Simulation summary

crystal	symmetry	theory	compression modulus [GPa]	observed
monoclinic ordered Ba0.5Sr0.5I2	P2/m	r²SCAN+rVV10	11	-
monoclinic lanthanum rhodium oxide (LaRh3O6)	C2/m	r²SCAN	140	-
Cs2ZnSnSe4	C2/c	r²SCAN+rVV10	25	-
orthorhombic Ca-Au-Tl-In compound CaAuTlIn	Pmma	r²SCAN	55	-
hexagonal Zr12Ge5C8	P-62m	r²SCAN	161	-
hexagonal Th-Ru compound ThRu3	P63/mmc	r²SCAN	157	-
triclinic BiSbO4(OH)2	P1	r²SCAN+D4	49	-
TiNi14Si	Amm2	r²SCAN	209	-
cubic ZrSiO4	Ia-3d	PBEsol	167	ZrSiO4 (zircon, tetragonal, I41/amd): bulk modulus = 227 GPa (single crystal, high-pressure single-crystal XRD)
monoclinic Cr-Mn-Ni compound Cr8MnNi3	C2/m	r²SCAN	128	-
tetragonal ZnAl2GeSb4	P-42m	r²SCAN+rVV10	56	-
CaFe6Al6	Immm	r²SCAN	115	-
cubic yttrium cadmium fluoride (Y4Cd3F18)	I-43m	PBEsol	79	-
tetragonal potassium cobalt aluminum arsenide (KCo4Al2As2)	P4/mmm	r²SCAN	54	-
monoclinic Na3Y4AgSe4S4	C2/m	r²SCAN	49	-
Ba7CuFe8As16O44	P1	r²SCAN+U	63	-
Ti2Os3Al	P-3m1	r²SCAN	261	-
rhombohedral B6PoO12	R-3	r²SCAN+rVV10	28	-
tetragonal AgCuInGaS4	I-4	r²SCAN+rVV10	75	-
trigonal Li2La8Si6O25	P3	r²SCAN	76	-
rhombohedral mercury zirconium nitride (Hg5Zr11N7)	R3m	r²SCAN	148	-
hexagonal titanium vanadium boride (Ti8VB18)	P6/mmm	PBEsol	270	-
monoclinic Y5Ge4Se14	C2/m	r²SCAN	19	-
cubic praseodymium oxide (Pr2O3)	Ia-3	r²SCAN	128	-
orthorhombic Ti-Ga-Sn compound Ti15Ga5Sn4	Cmcm	r²SCAN	118	-
Y2Zr5O13	P-1	r²SCAN	206	-
rhombohedral Ac2AsS	R-3m	r²SCAN	69	-
hexagonal cesium lanthanum gold arsenide (CsLaAu2As2)	P63/mmc	r²SCAN	49	-
orthorhombic Ti2RuIr2GeSi	I212121	r²SCAN	225	-
tetragonal Fe-Au compound Fe2Au	I41/amd	r²SCAN	156	-
LaCeN3	Cmcm	r²SCAN	147	-
orthorhombic lithium magnesium indium oxide (LiMg4InO6)	Cmmm	r²SCAN+rVV10	162	-